DFT results

1. tetragonal Sn₂KBr₅ in I4/mcm, #140: the RPA on the volume (on PBEsol's orbitals) equilibrium volume V0 within the random phase approximation (RPA) 31.04 Å³/atom
2. LiF in P63/mmc: the RPA on the volume (on PBEsol's orbitals) equilibrium volume V0 within the random phase approximation (RPA) 8.05 Å³/atom [experimental value: LiF (Fm-3m): volume = 8.17 Å³/atom (diffraction)]
3. SnS2 in Fd-3m: the RPA on the volume (on PBEsol's orbitals) equilibrium volume V0 within the random phase approximation (RPA) 22.95 Å³/atom
4. rock-salt caesium hydride in Fm3̄m, #225: the RPA on the volume (on PBEsol's orbitals) equilibrium volume V0 within the random phase approximation (RPA) 31.82 Å³/atom [experimental value: volume = 32.40 Å³/atom (diffraction)]
5. hexagonal AuCs₆SbTe in P6̄, #174: the RPA on the volume (on PBEsol's orbitals) equilibrium volume V0 within the random phase approximation (RPA) 51.47 Å³/atom
6. Li11BiO8 in C2/m: the RPA on the volume (on PBEsol's orbitals) equilibrium volume V0 within the random phase approximation (RPA) 9.08 Å³/atom
7. monoclinic Co₂ZnNa₂O₅ in C2/m, #12: the RPA on the volume (on PBEsol's orbitals) equilibrium volume V0 within the random phase approximation (RPA) 9.60 Å³/atom